Simulation summary

We ran DFT-PBEsol on RbGaGeBr6 (P312) (on the lattice of RbScGeBr6) (remark: without LO-TO splitting) and found that its highest zone-center phonon is 204 cm-1.
When Ca₂Hf₃O₈ (C2/m, No. 12) ([100]–[010] shear strain: +0.75%) is calculated with r2SCAN+D3(BJ), the mean electronic relative permittivity is 3.600 and the long-wavelength refractive index (mean over directions) is 1.897.
We ran DFT-PBEsol on Au₂ZrAl (P4/mmm, No. 123) (constrained to the Au₂AgAl lattice) and found that its Drude plasma energy (mean over directions) is 6.490 eV, its Drude plasma energy (in the basal plane) is 7.233 eV, its Drude plasma energy (along c) is 4.661 eV, its resistivity times mean free path, ρλ (mean over directions) is 8.400 10⁻¹⁶ Ω m², its resistivity times mean free path, ρλ (in the basal plane) is 6.739 10⁻¹⁶ Ω m² and its resistivity times mean free path, ρλ (along c) is 16.57 10⁻¹⁶ Ω m².
When Y₂N (P3̄m1, No. 164) is calculated with DFT-r2SCAN, the lattice constant a is 3.514 Å, the lattice constant c is 5.964 Å, the density is 4.994 g/cm³ and the mean distance to the nearest neighbour is 2.425 Å.
When CsErS₂ (R3̄m, No. 166) is calculated with PBEsol+U, the magnetic moment is 0.75 μB/atom.
We ran rMS-RPBEl on NiAu₂Zn (P4/mmm, No. 123) and found that its formation energy is -0.16 eV/atom.
We ran DFT-PBEsol on ZrTi₂C (Cmmm, No. 65) (remark: without LO-TO splitting) and found that its highest zone-center phonon is 645 cm-1.
We ran rVV10 on germanium tetrafluoride (GeF₄) (I4̄3m, No. 217) (at 2 GPa) (remark: without LO-TO splitting) and found that its highest zone-center phonon is 707 cm-1.
When K₂FCl (R3̄m, No. 166) is calculated with DFT-PBEsol, the shear modulus (Hill average) is 12.57 GPa, the Young's modulus (Hill average) is 32.09 GPa, the elastic constant C11 is 37.91 GPa, the elastic constant C12 is 15.87 GPa and the elastic constant C13 is 17.42 GPa.
When LuSc₃S₄F₄ (I4mm, No. 107) (ε_biax = +1.5% in the (110) plane) is calculated with DFT-r2SCAN (remark: doubtful), the static dielectric constant is 23.3.
When Li5PS (P4/mmm) (+1.6% uniaxial strain along [001], other dimensions held) is calculated with r2SCAN+D3(BJ)-ATM, the static dielectric constant is 14.1.
We ran DFT-PBEsol on SiGe₅Sb₈ (Cc, No. 9) and found that its formation energy is 0.22 eV/atom.
When RbLiZnO₂ (I4̄m2, No. 119) is calculated with DFT-PBEsol, the lowest optical phonon at the zone centre (negative if imaginary) is 49.44 cm⁻¹.
When VCrTi₂Ta₂C₆ (C2, No. 5) is calculated with DFT-r2SCAN (remark: doubtful), the density of states within about 0.4 eV of the Fermi level is 0.311 states/eV per atom, the spin polarisation near the Fermi level is -12.32 %, the highest zone-centre vibration of the computed cell is 786.6 cm⁻¹ and the largest spin moment on one atom is 2.153 μB.
We ran DFT-HSE06 on TiNbAl₆ (P4/mmm, No. 123) and found that its calculated band gap is 0.00 eV.
When In₄AlAs₅ (Imm2, No. 44) is calculated with revPBE0, the volume is 27.6 Å³/atom.
When TlSeO₃F (P2₁/m, No. 11) is calculated with r2SCAN+D3(BJ)-ATM, the volume is 16.0 Å³/atom.
We ran r2SCAN+D3(BJ) on silicon phosphide (SiP) (R3m, No. 160) (under uniaxial strain of +2% in the [11̄00] direction) and found that its volume is 20.5 Å³/atom. Measurements on unstrained SiP (Cmc21) find a volume of 20.64 Å³/atom (293 K, diffraction).
We ran DFT-PBEsol on GaAl₂N₃ (I4̄m2, No. 119) (ε_biax = -1% in the (001) plane) and found that its energy relative to the unstrained cell is 1.896 meV/atom and its mean in-plane stress, positive in tension is -2.772 GPa.
When N (P42/mnm) (at 1 GPa) is calculated with HSE06+D3, the lowest optical phonon at the zone centre (negative if imaginary) is 45.13 cm⁻¹.
When In₂GaAsSb₂ (P3m1, No. 156) is calculated with HSEsol, the calculated band gap is 0.00 eV.
We ran MS-PBEl on Ca₄MgTe₅ (Immm, No. 71) and found that its volume is 32.3 Å³/atom.
When MgZnO₂ (P4̄m2, No. 115) (ε_biax = -2% in the (001) plane) is calculated with B3LYP, the calculated smallest direct gap is 3.853 eV. When MgZnO2 (alloy, P63mc) is measured, the band gap is 4.5 eV (film).
When B2Ga2Al3Sb7 (R3m) is calculated with DFT-r2SCAN, the lowest optical phonon at the zone centre (negative if imaginary) is 30.57 cm⁻¹.